DFT results

Task: estimate the r2SCAN+rVV10 result for Rb2ZrAs2 [P-4m2] (remark: without LO-TO splitting).
Answer: highest zone-center phonon 230 cm-1

Task: estimate the HSE06 result for K14TlY10Sc5S30 [C2, no. 5].
Answer: theoretical band gap 3.04 eV

Task: estimate the r2SCAN+U result for LuMoO4 [C2/c, no. 15].
Answer: bulk modulus 175 GPa

Task: estimate the r2SCAN result for Li2MgAl [F-43m, no. 216].
Answer: magnetic moment 0.00 μB/atom

Q: What does r2SCAN+rVV10 give for the (221) surface of SiCF8 [P-43m]?
A: The surface energy is 0.08 J/m2.

Task: estimate the r2SCAN result for LiCuTe(001) [I-4c2, no. 120].
Answer: ionization potential 4.45 eV

Task: estimate the HSE06 result for GdTa7O19 [P-6c2, no. 188].
Answer: theoretical least direct gap 4.80 eV

Q: What does r2SCAN give for LiCu2VS4(001) [P-42m, no. 111] (remark: may be polar)?
A: The surface energy is 0.54 J/m2.

Q: What does r2SCAN+rVV10 give for tin dioxide [Fd-3m, no. 227]?
A: The volume is 28.6 Å³/atom.
In experiments on SnO2 (P42/mnm), the volume is 11.91 Å³/atom (diffraction).

Q: What does r2SCAN give for silver chloride [P6_3/mmc, no. 194]?
A: The shear modulus is 3 GPa and the Young's modulus is 10 GPa.
Experiment gives AgCl (Fm-3m) a Young's modulus of 19.99 GPa (single crystal). Experiment gives AgCl (rock salt, Fm-3m) a shear modulus of 8.1 GPa (300 K, Hill average of single-crystal constants, ultrasonic pulse).

Q: What does r2SCAN+rVV10 give for Rb3AgAu3 [Cmcm]?
A: The formation energy is -0.17 eV/atom.

Task: estimate the a fit to the RPA's screening (on r2SCAN's bands) result for AgPbZrVO6 [R3m, no. 160].
Answer: inverse range of the screening 1.41 Å⁻¹